Computed values

1. Cu3(OH)2F4 (No. 14): r²SCAN+U+rVV10 E_f -1.51 eV/atom
2. HfSe (P-6m2), (11-22) surface: r²SCAN+rVV10 surface energy σ 1.82 J/m2
3. Pt2Al (No. 51): r²SCAN E_f -0.91 eV/atom [measured: formation enthalpy = -0.9121 eV/atom (quoted from the de Boer 1988 and Pretorius 1991 compilations)]
4. ScCu4Hg (No. 216): PBEsol atomic volume 14.0 Å³/atom
5. Y2Zn3 (No. 63): r²SCAN (remark: the magnetic order is undecided) magnetization M 0.08 μB/atom
6. Ni3Sn7 (Im-3m): r²SCAN atomic volume 20.4 Å³/atom
7. Er2CTe (No. 194): r²SCAN+rVV10 mass per unit volume 9.26 g cm⁻³, energy above the convex hull of competing phases -70 meV atom⁻¹, DOS at the Fermi level 0.11 per eV per atom
8. Rb2SiAs2 (No. 72): r²SCAN's bands fitted to HSE06's (with spin-orbit coupling) electronic band gap used (HSE06 hybrid functional, spin-orbit effects included) 1.70 eV
9. Pr2NiZrO6 (No. 14): r²SCAN+U atomic volume 13.0 Å³/atom
10. Sr3CdIrO6 (No. 167), (11-20) surface: r²SCAN valence band maximum below the vacuum level 2.35 eV
11. Y3GaO6 (No. 36): HSE06 minimum vertical separation between the two lowest conduction bands near the CBM (HSE06, up to 5 eV) 0.93 eV
12. VFe6Ge (No. 166): r²SCAN atomic volume 12.1 Å³/atom
13. LaY3Sc4O12 (Pm): HSE06 atomic volume 12.5 Å³/atom
14. Na3Se2S (P-62m): r²SCAN+rVV10 mass per unit volume 2.96 g cm⁻³, energy above the convex hull of competing phases 17 meV atom⁻¹, atomisation energy per atom 2.96 eV/atom
15. RbReO4 (No. 88): HSE06 calculated min. direct gap 5.82 eV
16. Nb2CuAl3 (No. 166): a search for other structures (r²SCAN, from learned potentials' guesses) energy above this phase of the most stable alternative polymorph from a structure search -9 meV atom⁻¹
17. CdZn4S5 (No. 160): Boltzmann transport at a constant relaxation time (r²SCAN's bands fitted to HSE06's, with spin-orbit coupling) power factor S²σ at optimal electron doping at 600 K for a relaxation time of 10 fs 4.9 μW/(cm K²), peak thermoelectric power factor (PF) for electrons along the most favorable axis at 600 K with a constant relaxation time of 10 fs 5.0 μW/(cm K²), maximum p-type power factor at 600 K (τ = 10 fs) 13.3 μW/(cm K²), p-type PF_max (best axis, 600 K, τ = 10 fs) 19.4 μW/(cm K²), conductivity mass for p-type doping of 10²¹ cm⁻³ at 600 K 1.55 m_0, thermoelectric power for 10²¹ holes/cm³ at 600 K assuming a constant relaxation time 66.5 uV/K
18. delafossite CuScO2 (R-3m): r²SCAN+U atomic volume 12.8 Å³/atom [measured: volume = 12.75 Å³/atom (diffraction)]
19. ZnAlSbTe (No. 160): r²SCAN r2SCAN electron-phonon coupling constant λ at a doping of 0.1 holes per atom 0.38, logarithmic average phonon frequency ω_log at 0.1 holes per atom in r2SCAN 12.4 meV, anisotropic T_c at a doping of 0.1 holes per atom (r2SCAN) 0.4 K, r2SCAN T_c for p-type doping of 0.1 holes per atom 0.3 K
20. SrYPd (No. 14): r²SCAN magnetization M 0.10 μB/atom
21. LaRhF6 (No. 148), (11-23) surface: r²SCAN (remark: may be polar) surface energy σ 0.91 J/m2
22. high-temperature tetragonal NbO(PO4): HSE06 atomic volume 12.2 Å³/atom [measured: NbO(PO4) (P4/n): volume = 11.97 Å³/atom (298 K, diffraction)]
23. inverse perovskite Sc3InN: phonons alone in r²SCAN, at 300 K r2SCAN electron mean free path at 300 K, including any spin-orbit correction 9.8 nm, resistivity due to electron-phonon scattering at 300 K 21.44 μΩ-cm
24. TlInS2-III, (0001) surface: r²SCAN+rVV10 surface energy σ 0.34 J/m2